DFT results

compound & symmetry & theory & remark & result & experimental value \\
\hline
lillianite Pb$_3$Bi$_2$S$_6$ & - & r2SCAN+D4 & - & a 4.097 Å; length of lattice vector b 13.454 Å; unit-cell edge length c 20.753 Å & a = 4.09, b = 13.58, c = 20.51 Å (diffraction, on the paper's own axes) \\
rhombohedral barium orthovanadate & No. 166 & r2SCAN0 & without LO-TO splitting & ω$_{max}$(Γ) 916 cm⁻¹ & - \\
orthorhombic strontium thiogallate & No. 70 & revPBE+D3 & - & theoretical E$_g$ (direct) 2.96 eV & - \\
chlorargyrite (silver chloride) & - & r2SCANh & - & theoretical E$_g$ 2.27 eV & band gap 3.2 eV (rock-salt, 300 K, indirect) \\
AlB2-type tantalum diboride & No. 191 & B3LYP & - & θ$_{Debye}$ 616 K & Debye temperature 452 K (calorimetric, low-temperature heat capacity) \\
tetragonal CeCu₂Si₂ & No. 139 & BEEF-vdW & - & ΔE$_f$ -0.55 eV/atom & - \\
tetragonal CoGa$_3$ & No. 136 & BLYP & - & spin moment per Co atom 0.00 μ_B & - \\
orthorhombic Rb$_3$Ti$_3$O(PO$_4$)$_3$(P$_2$O$_7$) & No. 29 & r2SCANh & - & theoretical E$_g$ 4.03 eV & band gap 3.54 eV (orthorhombic, UV-Vis diffuse reflectance) \\